| Compound | Symmetry | Case | Functional | Remark | Result | measured |
|---|---|---|---|---|---|---|
| cobalt carbonate (CoCO$_{3}$) | No. 167 | - | r²SCAN | - | largest atomic spin magnetic moment 2.710 μB | - |
| BaMnSn$_{2}$ | No. 139 | - | HSE | - | largest atomic spin magnetic moment 4.145 μB | - |
| PtS$_{4}$V | No. 10 | external pressure of 2 GPa | HSE | - | largest atomic spin magnetic moment 1.455 μB | - |
| AsLiMn | No. 129 | - | r²SCAN | - | largest atomic spin magnetic moment 4.096 μB | ordered moment = 3.72 μB (for Mn, at 1.6 K, by neutron diffraction, on a powder) |
| Ca$_{4}$Cr$_{2}$O$_{10}$V | No. 8 | - | PBE+U | - | largest atomic spin magnetic moment 2.480 μB | - |
| K2MnF4 | I4/mmm | +1.5% uniaxial strain along [110] | PBEsol+U | - | largest atomic spin magnetic moment 4.627 μB | unstrained K2MnF4 (K2NiF4 type, I4/mmm): ordered moment = 4.54 μB (single crystal, for Mn, 4.2 K, neutron scattering) |
| Mn2P2S3Se3 | Cm | -0.5% biaxial strain in the (001) plane | LDA+U | - | largest atomic spin magnetic moment 4.292 μB | unstrained MnPS1.5Se1.5 (alloy, layered rhombohedral, MnPSe3 type, R-3): ordered moment = 4.37 μB (for Mn, 15 K, neutron magnetic PDF) |
| CaFeNbO$_{6}$Sr | No. 216 | - | GGA-PBE | not the ground state | largest atomic spin magnetic moment 3.733 μB | - |
| MnCdTe2 | R3m | spins alternating (10-11) planes | mBJ | - | largest atomic spin magnetic moment 4.267 μB | - |
| Eu$_{3}$Ga$_{2}$La$_{3}$O$_{10}$ | No. 42 | - | GGA-PBEsol | - | largest atomic spin magnetic moment 6.453 μB | - |
| Cs$_{4}$F$_{12}$HgNi$_{3}$ | No. 166 | - | PBEsol+U | - | largest atomic spin magnetic moment 1.814 μB | - |
| Gd3B2O6F3 | C2/c | - | PBE+U | - | largest atomic spin magnetic moment 6.840 μB | - |
| As$_{3}$Mn$_{4}$Na$_{4}$P | No. 99 | ε$_{biax}$ = -0.8% in the (100) plane | GGA-PBEsol | - | largest atomic spin magnetic moment 3.260 μB; ΔE vs. the undeformed cell 0.874 meV/atom; average in-plane stress (σ$_{xx}$ + σ$_{yy}$)/2 (tensile > 0) -0.814 GPa | - |
| ClMn$_{2}$P | No. 160 | - | r²SCAN | - | largest atomic spin magnetic moment 4.059 μB | - |
| MgNiO$_{2}$ | No. 156 | constrained to the FeNiO$_{2}$ lattice | GGA-PBE | - | largest atomic spin magnetic moment 1.583 μB | - |
| MnSnSe3 | R3 | +2% uniaxial strain along [0001], other dimensions held | HSE | - | largest atomic spin magnetic moment 4.416 μB | - |
| BrCl$_{3}$Eu$_{6}$O$_{4}$ | No. 31 | - | PBE+U | - | largest atomic spin magnetic moment 6.750 μB | - |
| AlF$_{7}$K$_{2}$Mn | No. 74 | - | PBE+U | - | largest atomic spin magnetic moment 4.680 μB | - |
| O$_{6}$PSr$_{2}$V | No. 139 | - | PBE+U | - | largest atomic spin magnetic moment 1.860 μB | - |
| LiMn$_{2}$S$_{4}$ | No. 227 | - | r²SCAN | - | largest atomic spin magnetic moment 3.510 μB | - |
| AsMn$_{2}$PS$_{6}$ | - | freestanding sheet, both in-plane lattice constants changed by +3% | r²SCAN | - | largest atomic spin magnetic moment 4.073 μB; mean normal membrane stress (tension positive) 2.342 N/m | - |
| MnO$_{3}$Sb | No. 107 | - | rev-vdW-DF2 | - | largest atomic spin magnetic moment 3.273 μB | - |
| Mo3Ni2P | Fd-3m | - | GGA-PBE | - | largest atomic spin magnetic moment 0.000 μB | - |
| CsNa2FeO3 | Pmmn | - | r²SCAN | - | largest atomic spin magnetic moment 3.600 μB | - |
| sodium ferrite (NaFeO$_{2}$) | No. 12 | ε$_{biax}$ = -1% in the (001) plane | GGA-PBEsol | - | largest atomic spin magnetic moment 3.609 μB; ΔE vs. the undeformed cell 2.124 meV/atom | unstrained NaFeO2 (β, Pna21): ordered moment = 4.2 μB (for Fe, 290 K) |
| Ga$_{2}$MnRu | No. 123 | external pressure of 6 GPa | r²SCAN | doubtful | largest atomic spin magnetic moment 3.184 μB | - |
| orthorhombic lithium manganese(III) oxide | - | +1.5% (010) biaxial strain, out-of-plane dimension fixed | LAK | - | largest atomic spin magnetic moment 3.635 μB | unstrained LiMnO2 (Pmmn): ordered moment = 3.69 μB (for Mn, 11 K, neutron powder diffraction) |
| F$_{4}$FeIn | No. 15 | - | r²SCAN | - | largest atomic spin magnetic moment 4.230 μB | - |
| Cl$_{6}$GaLiNi | No. 163 | constrained to the LiPdGaCl$_{6}$ lattice | GGA-PBEsol | - | largest atomic spin magnetic moment 1.443 μB | - |
| MnS$_{2}$Zn | No. 8 | ε$_{biax}$ = +2% in the (010) plane | HSE | - | largest atomic spin magnetic moment 4.371 μB | - |
| BiCuMn$_{2}$Se$_{4}$ | No. 8 | +2% uniaxial strain parallel to [010] | DFT-LDA | - | largest atomic spin magnetic moment 4.215 μB | - |
| cobalt iodide (CoI$_{2}$) | - | freestanding sheet | HSE | - | largest atomic spin magnetic moment 1.277 μB | - |